DFT results

| Crystal | Space group | System | Theory | Remark | Result | expt. |
|---|---|---|---|---|---|---|
| In4SeS3 | Pm | - | DFT (PBEsol) | - | shortest distance from In to its first shell of neighbours 2.510 Å; longest distance from In to its first shell of neighbours 2.779 Å | - |
| GeSnO4 | Cmmm | - | r2SCAN meta-GGA | - | volume 10.7 Å³/atom | - |
| cristobalite-type BPO4 | I-4 | -1% uniaxial strain along [110] | RPBE | - | mean electronic relative permittivity 2.588; long-wavelength refractive index (mean over directions) 1.609 | unstrained BPO4 (high-cristobalite type, I-4): refractive index = 1.597 (at 589 nm, mean index); unstrained BPO4 (tetragonal I-4): electronic permittivity = 2.7 (single crystal, in the basal plane, 300 K, FTIR reflectivity) |
| La2CoCuSb4 | P-4m2 | - | PET-OMat-S (machine-learned potential) | - | volume 24.8 Å³/atom | - |
| MoSTe | R3m | - | PBE+D3(BJ) | - | volume 20.4 Å³/atom | - |
| Ga4TeSeS2 | - | two-dimensional (2D) nanosheet | DFT-LDA | - | calculated smallest direct gap 1.459 eV | - |
| Ta3NbSe10 | Pmm2 | - | SevenNet-0 (machine-learned potential) | - | energy of formation -0.45 eV/atom | - |
| LiAgTaNbO6 | R3 | +2% [1-100] uniaxial strain | PW91 | doubtful | mean electron mass 1.11 m_e | - |
| InCoO3 | P6_3/mmc | - | DFT (PBE) | - | volume 11.5 Å³/atom | - |
| KLaRu2O6 | Amm2 | +2.4% isotropic strain within the (001) plane | DFT (PBEsol) | - | lowest optical phonon at the zone centre (negative if imaginary) 102.3 cm⁻¹ | - |
| alpha-cristobalite SiO2 | P4_12_12 | - | DFT (PBEsol) | - | elastic constant C33 43.80 GPa; elastic constant C44 70.58 GPa | C33 = 42.4 GPa (single crystal, Brillouin scattering), C44 = 67.2 GPa (single crystal, Brillouin scattering) |
| YNbO4 | P-1 | - | DFT (PBEsol) | - | hole mass (harmonic mean over directions) 1.868 m_e; energy relative to the P-4m2 structure -177.2 meV/atom | - |
| PbZrSe3 | R3m | - | rev-vdW-DF2 | - | density 6.534 g/cm³; mean distance to the nearest neighbour 2.743 Å; lattice constant a 3.866 Å; lattice constant c 31.54 Å; mean distance from the Se site to its 3 nearest neighbours 2.743 Å | - |
| SiGe | P3m1 | - | DFT-LDA | - | bulk modulus 86 GPa | - |
| Hf3Si3N8 | P-6 | - | DFT (PBEsol) | - | mean electron mass 0.43 m_e | - |
| Nb2Re2Se7Te | Pm | - | PBE+D3(BJ) | - | lattice constant a 5.979 Å; lattice constant b 3.293 Å; lattice constant c 12.61 Å; density 8.287 g/cm³; mean distance to the nearest neighbour 2.560 Å; β of the conventional cell 90.03 ° | - |
| Se | Pmc2_1 | under 4.5 GPa | PET-OMAD-S (machine-learned potential) | doubtful | enthalpy relative to the C2/m structure 3.92 meV/atom | - |
| RbLuAsI | R3m | under 2 GPa | DFT (PBE) | - | calculated smallest direct gap 1.932 eV | - |
| In3GaTe4 | - | sheet | DFT (PBE) | - | calculated smallest direct gap 1.342 eV | - |
| MoPtSi | I4mm | - | WC | - | density of states within about 0.2 eV of the Fermi level 0.888 states/eV per atom; mean Fermi velocity 3.822 10⁵ m/s | - |
| Sr2TiRuO6 | P4/mmm | at 4 GPa | r2SCAN meta-GGA | doubtful | net moment 0.20 μB/atom | - |
| GaAlAsSb | P3m1 | under 1.5 GPa | DFT (PBE) | - | volume 26.2 Å³/atom | - |
| Ca2SnGeF8 | P4mm | at 2 GPa | r²SCAN+rVV10 | - | calculated band gap 3.94 eV | - |
| HfPdSe4 | P2/m | - | rVV10 | - | energy of formation -0.70 eV/atom | - |
| Sr2ZrTiO6 | I4/m | - | DFT (PBEsol) | doubtful | mean electron mass 0.75 m_e | - |
| CdZn7Te8 | R3m | - | PBE+D4 | - | mean electron mass 0.08 m_e | - |
| BiSBr | - | two-dimensional (2D) nanosheet, ε_biax = +1.5% in plane | DFT (PBE) | without LO-TO splitting | top optical phonon 231 cm-1 | - |
| K3Cl2Br | P-6m2 | P-6m2 order with 19% unlike pairs | DFT (PBEsol) | doubtful: it includes the strain energy of another functional's geometry | energy of formation -1.90 eV/atom | - |
| CaOsO2Se | P4/mmm | - | r2SCAN meta-GGA | - | density of states within about 0.2 eV of the Fermi level 0.427 states/eV per atom | - |
| BaCaZr2O6 | P4/mmm | - | DFT (PBEsol) | doubtful | hole mass (harmonic mean over directions) 1.255 m_e | - |
| Zr3SiO8 | Cmmm | - | DFT (PBEsol) | - | energy of formation -3.22 eV/atom | - |
| IrCuAl6 | P-6m2 | under 3 GPa | RPBE | - | calculated band gap 0.00 eV | - |